Computed values

Crystal  Space group  System  experiment  Method  Remark  Result
ZnFeNiO4  Imma  +1% biaxial strain in the (100) plane  -  CHGNet 0.3.0 (machine-learned potential)  -  energy relative to the unstrained structure 0.992 meV per atom; mean biaxial stress (tension positive) 1.519 GPa
ordered CuFeAs0.5Sb0.5  P4mm  -  -  PBE  -  lattice constant a 3.832 angstrom; unit-cell edge length c 6.178 angstrom; crystallographic density Dx 7.971 g/cm3; average distance from each atom to its closest neighbor 2.571 angstrom
PbMgI4  R-3m  -  -  rev-vdW-DF2  without LO-TO splitting  ω_max(Γ) 279 cm^-1
anatase titania  I41/amd  -  electronic permittivity = 6.25 (anatase, at 600 nm), refractive index = 2.52 (anatase), size of the birefringence = 0.0732 (anatase, at 589 nm, 298 K)  PBEsol  -  lowest optical-branch frequency at the BZ center (negative for an imaginary mode) 139.7 cm^-1; ε∞ (isotropic average) 6.715; static refractive index n(0) averaged over directions 2.591; birefringence (ne − no) -0.113
WTi3CN3  P3m1  [11-20] axis strained uniaxially by +1.5%  -  GFN1-xTB (tight binding)  -  energy relative to the unstrained structure 2.954 meV per atom; uniaxial normal stress (compression negative) 5.967 GPa
cesium monoantimonide  P63/mmc  -  -  r2SCAN  -  DOS within ~0.2 eV of EF 4.577 states/eV per atom; average band velocity magnitude at EF 0.866 10⁵ m/s; structural energy difference relative to the P212121 form 1142 meV per atom
Ag2CuSn  P21/m  -  -  revPBE+SOC  -  electronic density of states at the Fermi level N(EF) 0.237 states/eV per atom
B3 aluminium phosphide  -  lattice parameters set to GaP values  unstrained AlP (F-43m): band gap = 2.45 eV (300 K)  GW (G0W0@PBE)  -  calculated band gap Eg 2.36 eV
Mo2S3Te  P3m1  -1.5% biaxial strain in the (0001) plane  -  GLLB-SC  -  directionally averaged hole effective mass (harmonic mean) 1.190 mₑ
Co2Al5  C2/m  +2.4% biaxial strain in the (100) plane, other dimensions held  -  LDA  -  DOS within ~0.2 eV of EF 0.437 states/eV per atom; energy relative to the unstrained structure 15.46 meV per atom; mean biaxial stress (tension positive) 7.406 GPa
AgSbSeTe  P3m1  -2% biaxial strain in the (0001) plane  -  PBE  -  out-of-plane strain ε⊥ for the (0001) orientation 2.070 %
SnPb3Se4  Cmmm  biaxially strained by -1.5% in the (001) plane  -  PBE  -  cell volume per atom 28.8 A^3/atom
ZrTiO4  I-4m2  -1% biaxial strain in the (001) plane  unstrained ZrTiO4 (alloy, Pbcn): band gap = 3.65 eV (diffuse reflectance at room temperature)  GW (G0W0@PBE)  -  calculated band gap Eg 3.90 eV
bcc iron  -  -  longitudinal speed of sound = 5.85 km/s (polycrystal, 293 K), transverse speed of sound = 3230 m/s (from measured elastic properties), Debye temperature = 457 K (single crystal, calorimetric, heat capacity Debye fit)  MEAM (force field)  -  longitudinal wave speed cL in a polycrystal 6.043 km s⁻¹; transverse wave speed cT in a polycrystalline solid 3.304 km s⁻¹; elastic-constant Debye temperature TD 482.6 K
ordered Ge0.5Si2.5N4  Pm  biaxially strained by -1.5% in the (100) plane  -  MACE-MPA-0 (machine-learned potential)  -  energy relative to the unstrained structure 6.965 meV per atom; mean biaxial stress (tension positive) -6.975 GPa
MgZnSi2O6  Cm  -1% uniaxial strain along [010]  -  PBEsol  doubtful  directionally averaged hole effective mass (harmonic mean) 1.984 mₑ
ordered Sn0.5Si0.5O2  Cmmm  biaxially strained by +2.4% in the (001) plane  -  PBEsol  -  lattice constant a 6.429 angstrom; cell length b 6.590 angstrom; unit-cell edge length c 2.913 angstrom; crystallographic density Dx 5.672 g/cm3; average distance from each atom to its closest neighbor 1.866 angstrom; shortest O nearest-neighbour distance 1.818 angstrom
zinc sulphide  P63mc  -  volume = 19.78 Å³/atom (16-layer polytype, diffraction)  PBEsol  -  cell volume per atom 19.2 A^3/atom
cubic silver(I) oxide  -  -  -  LDA  -  elastic stiffness coefficient c11 104.5 GPa; elastic stiffness coefficient c12 103.8 GPa; elastic stiffness coefficient c44 -4.90 GPa
In4NP2Sb  P-4m2  sheared by +4.5% between the [001] and [100] axes  -  PBEsol  -  energy relative to the unstrained structure 5.008 meV per atom; shearing stress 1.426 GPa
ditantalum hydride  C2/m  -  -  optB88-vdW  -  cell volume per atom 12.8 A^3/atom
wurtzite indium(III) phosphide  P63mc  -  InP (F-43m): volume = 25.03 Å³/atom (diffraction)  revPBE+D3(BJ)  -  cell volume per atom 25.2 A^3/atom
protactinium oxytribromide  C2/m  sheared by +3.6% between the [100] and [010] axes  -  CHGNet 0.3.0+D3(BJ) (machine-learned potential)  -  energy relative to the unstrained structure 0.181 meV per atom; shearing stress 0.056 GPa
Cu2ZrN2  P-3m1  -  -  PET-OMAD-S (machine-learned potential)  -  isotropic shear modulus μ (Hill approximation) 75.28 GPa; modulus of elasticity (Hill average) 197.9 GPa; elastic stiffness coefficient c11 365.1 GPa; elastic stiffness coefficient c12 139.8 GPa; elastic stiffness coefficient c13 153.4 GPa; elastic stiffness coefficient c33 158.0 GPa